{"compound": "ZnSO4·H2O", "space_group": "C2/c", "method": "r2SCAN+rVV10", "shear modulus of elasticity [GPa]": 26, "elastic modulus (E) [GPa]": 69}
{"compound": "rhombohedral MnFe₃Si₄", "space_group": "R3, No. 146", "method": "r2SCAN", "E_form [eV atom⁻¹]": -0.3}
{"compound": "orthorhombic NaCuS₂", "space_group": "Cccm, No. 66", "system": "(010) surface", "method": "r2SCAN", "remark": "perhaps lowered by a distortion", "surface energy γ [J/m^2]": 0.2}
{"compound": "monoclinic Cu₂HgGeSeS₃", "space_group": "Cm, No. 8", "method": "r2SCAN", "shear modulus of elasticity [GPa]": 28, "elastic modulus (E) [GPa]": 73.7}
{"compound": "tetragonal Cs₄InI₅", "space_group": "I4, No. 79", "method": "r2SCAN+rVV10", "first-stage gravimetric iodine release capacity [%]": 9.9}
{"compound": "tetragonal Fe₃B", "space_group": "I4̄, No. 82", "method": "r2SCAN", "E_form [eV atom⁻¹]": -0.1}
{"compound": "inverse trirutile Cr₂WO₆", "space_group": "P4₂/mnm, No. 136", "method": "r2SCAN", "volume [Å³/atom]": 10, "expt.": "volume 10.35 Å³/atom (diffraction)"}
{"compound": "tetragonal CuTaF₆", "space_group": "P4₂/mcm, No. 132", "system": "(102) surface, alt. termination", "method": "r2SCAN+rVV10", "remark": "may be polar", "surface energy γ [J/m^2]": 1.1}
{"compound": "tetragonal Cs₂V₅O₁₃", "space_group": "I4mm, No. 107", "method": "PBEsol+DMFT at 600 K, paramagnetic", "largest instantaneous local magnetic moment along one axis from DMFT [Bohr magnetons]": 1.62, "largest persistent on-site moment along one axis in the paramagnetic DMFT solution [Bohr magnetons]": 0.89, "calculated energy gap of the paramagnetic state from dynamical mean-field theory [eV]": 0.68}
{"compound": "hexagonal LiSrP", "space_group": "P6₃/mmc, No. 194", "system": "(101̄2) surface", "method": "r2SCAN", "surface energy γ [J/m^2]": 0.8}
{"compound": "CsCl-type TiBe", "system": "(211) surface", "method": "PBEsol", "work function Φ [eV]": 3.8}
{"compound": "cubic IrSi₂", "space_group": "Fm3̄m, No. 225", "method": "r2SCAN", "volume [Å³/atom]": 15}
{"compound": "Co5B16", "space_group": "Pmma", "system": "(100) surface, no spin", "method": "r2SCAN", "work function Φ [eV]": 5.4}
{"compound": "rocksalt KBr", "space_group": "Fm3̄m, No. 225", "method": "r2SCAN+rVV10", "E_form [eV atom⁻¹]": -2.0, "expt.": "formation enthalpy -393.9 kJ/mol, or -2.041 eV/atom (compiled standard enthalpy)"}
{"compound": "triclinic SrWN₃", "space_group": "P1, No. 1", "method": "G0W0 with the Bethe-Salpeter equation (from r2SCAN)", "lowest direct excitonic transition energy from G₀W₀ and the Bethe–Salpeter equation [eV]": 1.96, "lowest singlet exciton binding energy based on G0W0 quasiparticle energies [eV]": 0.264}
{"compound": "cubic AcPt₄Hg", "space_group": "F4̄3m, No. 216", "system": "(111) surface", "method": "r2SCAN", "surface energy γ [J/m^2]": 1.3}
{"compound": "trigonal Pb₃Ga₃TaSi₂O₁₄", "space_group": "P321, No. 150", "method": "the RPA on formation and cohesion (on r2SCAN's orbitals)", "cohesive energy E_coh from ACFDT-RPA [eV atom⁻¹]": 5.31, "RPA-calculated E_form [eV atom⁻¹]": -2.33}
{"compound": "Lu3Os4Si13", "space_group": "Pm-3n", "method": "r2SCAN", "E_form [eV atom⁻¹]": -0.4}
{"compound": "hexagonal Sc₃SiN₂", "space_group": "P6₃/mmc, No. 194", "method": "r2SCAN", "net spin moment [μB per atom]": 0.0}
{"compound": "orthorhombic RbCu₂S₃", "space_group": "Cmcm, No. 63", "method": "r2SCAN", "net spin moment [μB per atom]": 0.0}
{"compound": "hexagonal Nb₅N₆", "space_group": "P6₃/mcm, No. 193", "system": "(112̄0) surface", "method": "r2SCAN", "surface energy γ [J/m^2]": 2.2}
{"compound": "Nb2Fe3Si", "space_group": "P63/mmc", "method": "r2SCAN", "bulk modulus K [GPa]": 179}
{"compound": "monoclinic Rb₂GeS₃", "space_group": "C2/m, No. 12", "method": "a photovoltaic cell's simulation (drift-diffusion, with HSE06's gap and AMSET on r2SCAN's bands)", "η_cell under solar irradiation [%]": 0.183, "J–V curve fill factor under solar irradiation [%]": 73, "short-circuit current per unit incident power under solar illumination [mA/W]": 1, "open-circuit voltage (V_OC) in sunlight [V]": 2.38}
{"compound": "hexagonal LaPdPt₃B", "space_group": "P6/mmm, No. 191", "method": "r2SCAN", "volume [Å³/atom]": 17}